Calculated properties

Compound; Symmetry; System; Functional; Remark; top zone-centre optical mode [cm⁻¹]; lab value
beta-GaSe; P6₃/mmc, no. 194; biaxial ε∥ = +1.6%, (0001) plane; PBE+D3(BJ); without LO-TO splitting; 297; unstrained GaSe (hexagonal layered (beta), P63/mmc): highest zone-centre phonon = 306.4 cm⁻¹ (single crystal, Raman scattering)
HgMg₂SeTe₂; P3m1, no. 156; biaxial ε∥ = -1.2%, (0001) plane; DFT (PBEsol); without LO-TO splitting; 292; -
SnBiSbTe₄; -; two-dimensional (2D) nanosheet, +3% in-plane biaxial strain; PET-OMAD-S (machine-learned potential); without LO-TO splitting; 148; -
Li3SrScTe4; P-43m; -; DFT (PBE); without LO-TO splitting; 323; -
Ga4TeSe2S; P3m1; -; PBE+D3(BJ); without LO-TO splitting; 311; -
tetragonal chalcocite (Cu₂S); -; -0.5% [110] uniaxial strain; DFT (PBEsol); without LO-TO splitting; 342; -
Cd2SeTe; R3m; -; CHGNet 0.3.0 (machine-learned potential); without LO-TO splitting; 127; -
CdZn₃S₂Se₂; P3m1, no. 156; ε_biax = -3.6% in the (0001) plane, all other strains zero; DFT (PBE); without LO-TO splitting; 329; -